At the RPBE level, cubic spinel cadmium indate shows a volume of 14.8 Å³/atom. In the lab, CdIn2O4 (Fd-3m) shows a volume of 13.75 Å³/atom (diffraction).
At the optB88-vdW level, Mg₄STe₃ in P4̄m2 (+1.5% biaxial strain in the (001) plane) shows a volume of 31.4 Å³/atom.
According to r2SCAN, PdPt₂NiSi₄ in Pm (at 8 GPa) has a volume of 13.7 Å³/atom.
According to PET-OMat-S (machine-learned potential), Ta₂Cu in P4/mmm has a volume of 18.1 Å³/atom.
According to CHGNet 0.3.0 (machine-learned potential), FeCoPdNi in Pmmm (-3% biaxial strain in the (100) plane) has a volume of 12.1 Å³/atom.
According to PW91, rock-salt lead(II) selenide (-0.8% biaxial strain in the (001) plane) has a volume of 29.5 Å³/atom. Measurements on unstrained PbSe (Fm-3m) find a volume of 28.67 Å³/atom (298 K, diffraction).
According to LDA, Ni₂In₃ in P3̄m1 (-2% biaxial strain in the (0001) plane) has a volume of 16.4 Å³/atom. As measured, unstrained Ni2In3 (P-3m1) has a volume of 17.65 Å³/atom (diffraction).
According to GFN1-xTB (tight binding), Co₃NiSi₈ in Pmmm (+3% uniaxial strain along [001]) has a volume of 14.0 Å³/atom.
According to PET-OMat-S (machine-learned potential), In₃AlN₂P₂ in P3m1 has a volume of 19.4 Å³/atom.
At the PBEsol level, TiIn₃O₆ in R3 (+3.6% uniaxial strain along [11-20]) shows a volume of 12.4 Å³/atom.
According to r2SCAN+rVV10, α-AgF2 in Pbca has a volume of 13.6 Å³/atom. As measured, AgF2 (Pbca) has a volume of 13.80 Å³/atom (diffraction).
At the PBE+D3(BJ) level, Pt₃S₂Se₄ in P3̄m1 shows a volume of 18.9 Å³/atom.